Calculated properties

We ran PBE+D3(BJ) on Cd2ZnCl6 [C2/m] and found that its volume is 23.9 Å³ per atom.
When NiPdIr2Si4 [Pm, No. 6] is calculated with SevenNet-l3i5 (machine-learned potential), the volume is 14.2 Å³ per atom.
When SnPb3Se4 [Pm-3m] is calculated with PBEsol, the volume is 27.9 Å³ per atom.
As measured, Ir (Fm-3m) has a volume of 14.15 Å³/atom (diffraction). When face-centered cubic Ir is calculated with PBE, the volume is 14.5 Å³ per atom.
We ran PBEsol on Li4SiO4 [Cmcm, No. 63] and found that its volume is 9.0 Å³ per atom.
When TeSe5 [P1, No. 1] is calculated with LDA, the volume is 24.1 Å³ per atom.
We ran MACE-MPA-0 (machine-learned potential) on GeSi3 [P3m1, No. 156] and found that its volume is 21.2 Å³ per atom.
When Al2Ga2SbAs3 [Pm, No. 6] is calculated with LDA, the volume is 23.7 Å³ per atom.
We ran r2SCAN on Ga2AsBr [Pmn21] and found that its volume is 28.6 Å³ per atom.
Experimentally, CoTiO3 (R-3) has a volume of 10.31 Å³/atom (diffraction). When ilmenite-type CoTiO3 is calculated with MACE-MPA-0 (machine-learned potential), the volume is 10.7 Å³ per atom.
We ran SevenNet-l3i5 (machine-learned potential) on NbTaC2 [R-3m, No. 166] and found that its volume is 11.3 Å³ per atom.
Experiment gives CuZr2 (I4/mmm) a volume of 19.33 Å³/atom (diffraction). When CuZr2 [C2/m] is calculated with EAM (force field), the volume is 19.5 Å³ per atom.
Experiment gives TaRb3O8 (I-42m) a volume of 16.76 Å³/atom (diffraction). We ran LDA on TaRb3O8 [I-42m, No. 121] and found that its volume is 15.3 Å³ per atom.
We ran PBE on GaBNP [P3m1] and found that its volume is 12.0 Å³ per atom.
When BiSbSe3 [R3m, No. 160] is calculated with PBE+D3(BJ), the volume is 27.2 Å³ per atom.
When Al2AsP [P21/m] is calculated with PBE, the volume is 23.0 Å³ per atom.
When ZnMgSr4N4 [Cmmm, No. 65] is calculated with PET-MAD-S 1.6+D3(BJ) (machine-learned potential), the volume is 19.3 Å³ per atom.
As measured, InBO3 (R-3c) has a volume of 10.36 Å³/atom (296 K, diffraction). We ran AM05 on calcite-type InBO3 [R-3c] and found that its volume is 10.6 Å³ per atom.
We ran PBE on WMo2C3 [R32, No. 155] and found that its volume is 10.4 Å³ per atom.
We ran r2SCAN on Sn3CaSe3S [Pm-3m, No. 221] and found that its volume is 26.4 Å³ per atom.
We ran PET-MAD-S 1.6 (machine-learned potential) on SnPb4SeTe3S [Imm2, No. 44] and found that its volume is 32.0 Å³ per atom.
Experiment gives SrSb2O6 (P-31m) a volume of 14.35 Å³/atom (294 K, diffraction). When rosiaite-type SrSb2O6 is calculated with PBEsol, the volume is 14.6 Å³ per atom.
We ran LDA on Mo2P2O [R-3m, No. 166] and found that its volume is 17.3 Å³ per atom.
When HgMnCs2F6 [Fm-3m, No. 225] is calculated with PET-OMat-S (machine-learned potential), the volume is 22.2 Å³ per atom.
Measurements on ZnTe (F-43m) find a volume of 28.22 Å³/atom (diffraction). We ran PBE on zinc blende ZnTe and found that its volume is 29.5 Å³ per atom.
When TiHfGe2O8 [Immm, No. 71] is calculated with PET-OMat-S (machine-learned potential), the volume is 10.8 Å³ per atom.
We ran PET-MAD-S 1.6 (machine-learned potential) on Sn2AgLi2 [I4_1/amd, No. 141] and found that its volume is 20.9 Å³ per atom.
When SnGeSTe [R3m] is calculated with PBEsol, the volume is 24.9 Å³ per atom.
We ran PBEsol on YAlF6 [P4/mmm] and found that its volume is 16.0 Å³ per atom.
When InTlTe5 [I-4, No. 82] is calculated with SCAN, the volume is 35.7 Å³ per atom.
When Cd3Mg3SeTe5 [Cm, No. 8] is calculated with MACE-MPA-0+D3(BJ) (machine-learned potential), the volume is 33.0 Å³ per atom.
We ran vdW-DF-cx on Cd2STe [P3m1, No. 156] and found that its volume is 30.1 Å³ per atom.